Q: What does MACE-MPA-0 (machine-learned potential) give for In1 O3 Sc1 (R3c, #161)?
A: The mean atomic volume is 12.6 Å3/atom.

Task: estimate the PBE+D3(BJ) result for ordered AlSb₀.₇₅As₀.₂₅ (P4̄3m, #215).
Answer: mean atomic volume 27.8 Å3/atom

As measured, WO3 (P4/nmm) has a volume of 13.83 Å³/atom (diffraction).
Task: estimate the LDA result for α-tungsten(VI) oxide (P4/nmm, #129).
Answer: mean atomic volume 13.6 Å3/atom

In experiments on CuP2 (P21/c), the volume is 16.14 Å³/atom (diffraction).
Task: estimate the GGA-PBEsol result for copper diphosphide (CuP₂) (P2₁/c, #14).
Answer: mean atomic volume 15.6 Å3/atom

Task: estimate the PBE+D3(BJ) result for S1 Se1 W1 (Imm2, #44).
Answer: mean atomic volume 18.7 Å3/atom

Q: What does r²SCAN give for C1 P1 Ti1 W1 (R3m, #160)?
A: The mean atomic volume is 12.7 Å3/atom.

In experiments on Ag3In (Pm-3m), the volume is 17.79 Å³/atom (diffraction).
Task: estimate the PET-OMat-S (machine-learned potential) result for alpha′-Ag3In (Pm-3m).
Answer: mean atomic volume 19.0 Å3/atom

In the lab, Ga2O3 (C2/m) shows a volume of 10.44 Å³/atom (273 K, diffraction).
Q: What does GGA-PBEsol give for β-gallium(III) oxide?
A: The mean atomic volume is 10.6 Å3/atom.

Q: What does GGA-PBEsol give for Mg2 S3 Sn1 (Immm, #71)?
A: The mean atomic volume is 19.8 Å3/atom.

Q: What does LDA give for Cd2 Ge1 O8 Sn1 Zn2 (Pmm2, #25)?
A: The mean atomic volume is 11.9 Å3/atom.

In experiments on InBO3 (R-3c), the volume is 10.36 Å³/atom (296 K, diffraction).
Q: What does GGA-PBEsol give for calcite-type indium borate?
A: The mean atomic volume is 10.5 Å3/atom.

Q: What does GGA-PBEsol give for Ag1 Au1 Li2 O2 (Fmmm, #69)?
A: The mean atomic volume is 13.1 Å3/atom.

When W (Im-3m) is measured, the volume is 15.85 Å³/atom (diffraction).
Q: What does LDA give for tungsten (W)?
A: The mean atomic volume is 15.4 Å3/atom.

Q: What does AM05 give for Al3GaO6 (Cm)?
A: The mean atomic volume is 9.8 Å3/atom.

Q: What does PET-OMAD-S (machine-learned potential) give for C1 Hf1 N1 W1 (P31m, #157)?
A: The mean atomic volume is 11.0 Å3/atom.

When Lu1 Mg1 (Pm-3m) is measured, the volume is 25.33 Å³/atom (diffraction).
Task: estimate the GGA-PBEsol result for Lu1 Mg1 (P6̄m2, #187).
Answer: mean atomic volume 25.7 Å3/atom

Task: estimate the GGA-PBE result for Ba1 Mn1 O6 Sr1 Zr1 (Pmmm, #47) (remark: not the ground state).
Answer: mean atomic volume 13.2 Å3/atom

Task: estimate the MACE-MPA-0 (machine-learned potential) result for ZrHf2C3 (C2/m).
Answer: mean atomic volume 12.8 Å3/atom

As measured, Sb2Te3 (R-3m) has a volume of 31.24 Å³/atom (diffraction).
Q: What does LDA give for antimony(III) telluride (Sb₂Te₃) (R3̄m, #166)?
A: The mean atomic volume is 31.4 Å3/atom.

Measurements on Mn2B (I4/mcm) find a volume of 9.29 Å³/atom (diffraction).
Task: estimate the PET-MAD-S 1.6 (machine-learned potential) result for dimanganese boride (Mn₂B) (I4/mcm, #140).
Answer: mean atomic volume 8.6 Å3/atom

Task: estimate the SevenNet-l3i5 (machine-learned potential) result for Ge3 Mg2 O8 Sn3 (Pm, #6).
Answer: mean atomic volume 15.0 Å3/atom

Q: What does GGA-PBE give for Mo1 W2 (Fmmm, #69)?
A: The mean atomic volume is 16.1 Å3/atom.

Q: What does GGA-PBE give for Ge1 Si1 V1 (F222, #22)?
A: The mean atomic volume is 13.8 Å3/atom.

Q: What does MACE-MPA-0 (machine-learned potential) give for K2Na2OCl2 (I4/mmm)?
A: The mean atomic volume is 26.9 Å3/atom.

Task: estimate the GGA-PBE result for Ag3 Au1 I4 In4 N4 (C2, #5).
Answer: mean atomic volume 25.1 Å3/atom

Measurements on GaN (P63mc) find a volume of 11.52 Å³/atom (diffraction).
Task: estimate the WC result for rock-salt gallium nitride.
Answer: mean atomic volume 9.6 Å3/atom

Task: estimate the GGA-PBEsol result for TaNbAsP (Imm2).
Answer: mean atomic volume 16.3 Å3/atom

Task: estimate the rVV10 result for Mg1 O4 Sn3 (Amm2, #38).
Answer: mean atomic volume 18.5 Å3/atom

Q: What does GFN1-xTB (tight binding) give for Sn3Ge (P-4m2)?
A: The mean atomic volume is 31.0 Å3/atom.

Q: What does GGA-PBEsol give for Ge1 Hf1 Si1 Zr1 (Pmn2₁, #31)?
A: The mean atomic volume is 17.6 Å3/atom.

When SnCu (P63/mmc) is measured, the volume is 19.33 Å³/atom (diffraction).
Q: What does GGA-PBEsol give for NiAs-type SnCu?
A: The mean atomic volume is 18.3 Å3/atom.

Experimentally, HfGeO4 (I41/a) has a volume of 10.34 Å³/atom (diffraction).
Task: estimate the PET-OMat-S (machine-learned potential) result for hafnium germanate (HfGeO₄) (Cmmm, #65).
Answer: mean atomic volume 11.3 Å3/atom